Computed values

Task: estimate the DFT (r2SCAN) result for LaY$_{2}$Co$_{2}$B$_{2}$N$_{3}$ (I4/mmm).
Answer: computed bandgap energy 0.00 eV

Task: estimate the mBEEF result for PtAgO$_{2}$ (P2/m).
Answer: computed bandgap energy 0.67 eV

Q: What does hybrid DFT (HSE06) give for Hg$_{4}$P$_{6}$N$_{12}$O (I$\bar{4}$3m)?
A: The computed bandgap energy is 2.35 eV.

Q: What does DFT-PBEsol give for Cs2NbI6 (Fm-3m) (-2.4% biaxial strain in the (110) plane) (remark: doubtful: a missing or small moment may come from starting with too little spin, or none)?
A: The computed bandgap energy is 0.00 eV.

Task: estimate the rev-vdW-DF2 result for TeOBr$_{4}$ (I4/m).
Answer: computed bandgap energy 0.00 eV

Task: estimate the hybrid DFT (HSE06) result for TaGeW2Si2 (Amm2) (on the lattice of HfGeW2Si2).
Answer: computed bandgap energy 0.00 eV

Q: What does DFT-PBEsol give for CrFe5Si2 (I4/mmm) (remark: doubtful)?
A: The computed bandgap energy is 0.00 eV.

Task: estimate the DFT-PBEsol result for TiWAl$_{10}$ (P312).
Answer: computed bandgap energy 0.00 eV

Task: estimate the GFN1-xTB (tight binding) result for simple cubic Si.
Answer: computed bandgap energy 0.00 eV
In experiments on Si (diamond cubic, Fd-3m), the band gap is 1.1 eV.

Q: What does HSE12s+SOC give for SrLi$_{4}$Ge$_{3}$ (P4/mmm)?
A: The computed bandgap energy is 0.00 eV.

Q: What does WC give for Li2InGaSe2Te2 (C2)?
A: The computed bandgap energy is 1.64 eV.

Task: estimate the DFT (LDA) result for Sn$_{3}$Bi$_{6}$Te$_{11}$Se (Cm).
Answer: computed bandgap energy 0.51 eV

Task: estimate the hybrid DFT (HSE06) result for Ga$_{6}$PAs$_{5}$ (C2) (+3% uniaxial strain along [100]).
Answer: computed bandgap energy 1.27 eV

Q: What does hybrid DFT (HSE06) give for orthorhombic tridymite (SiO$_{2}$) (C222$_{1}$)?
A: The computed bandgap energy is 7.38 eV.
Experiment gives SiO2 (α-quartz, P3121) a band gap of 8.9 eV.

Q: What does r²SCAN+rVV10 give for Sn$_{3}$HfS$_{3}$Se$_{5}$ (P3m1)?
A: The computed bandgap energy is 0.96 eV.

Q: What does hybrid DFT (HSE06) give for MgGa$_{2}$HfO$_{6}$ (R3) (+1.5% uniaxial strain along [0001])?
A: The computed bandgap energy is 5.32 eV.